Computed values

According to GGA-PBEsol, Mn4FeAl2O (space group P-3m1) has a volume of 11.0 Å³/atom.
At the PBEsol+DMFT level, MnFe3Pd3Ni (space group Pmm2) (+0.8% biaxial strain in the (001) plane) shows a largest lasting moment of a d shell in the paramagnet of 3.808 μB and a largest instantaneous moment of a d shell of 3.919 μB.
At the MACE-MPA-0 (machine-learned potential) level, monoclinic Sc4SiGeTe2 (space group P2/m) shows a volume of 23.3 Å³/atom.
According to r²SCAN, orthorhombic Zr-Au compound ZrAu3 (space group Pmmn) (under biaxial strain of +3% in the (010) plane) has a longest distance from Au to its first shell of neighbours of 3.060 Å and a strain normal to the (010) plane of -3.427 %.
According to GGA-PBEsol, tetragonal manganese platinum nitride (Mn3PtN) (space group P-4m2) has a density of states within about 0.4 eV of the Fermi level of 0.822 states/eV per atom, a largest spin moment on one atom of 2.817 μB, an orbital moment of the most magnetic element of 0.025 μB, a shear modulus (Hill average) of 104.4 GPa, a Young's modulus (Hill average) of 262.4 GPa and an elastic constant C11 of 348.2 GPa.
According to HISS, cubic gadolinium palladium boride (GdPd3B) (space group Pm-3m) has a density of states within about 0.2 eV of the Fermi level of 0.488 states/eV per atom and a spin polarisation near the Fermi level of -4.69 %.
According to r²SCAN, monoclinic Hf-Ti-Zn-Al compound HfTi2Zn2Al2 (space group C2/m) (+2.25% (001) biaxial strain, out-of-plane dimension fixed) (remark: doubtful: the average over energy may be far from the value at the Fermi level itself, and can even change the other way) has a density of states within about 0.4 eV of the Fermi level of 0.714 states/eV per atom.
At the r²SCAN level, MgHg2ZnTe4 (space group Pmm2) (-3% uniaxial strain along [001], other dimensions held) shows a hole mass (harmonic mean over directions) of 0.172 m_e, an energy relative to the unstrained cell of 5.149 meV/atom and a uniaxial stress, positive in tension of -1.635 GPa.
At the r²SCAN level, MoRu8 (space group I4/mmm) shows a volume of 13.8 Å³/atom.
At the HSE level, Pb2CdNSb (space group P4/mmm) shows a density of states within about 0.2 eV of the Fermi level of 0.184 states/eV per atom.
At the rVV10 level, C12H16CdN2O8 (space group C2/m) shows a volume of 9.6 Å³/atom. Experiment gives it a volume of 9.86 Å³/atom (293 K, diffraction).
At the HSE level, tetragonal zinc actinium oxide (ZnAc2O4) (space group I4/mmm) (under biaxial strain of -1% in the (001) plane) shows a theoretical band gap of 2.22 eV.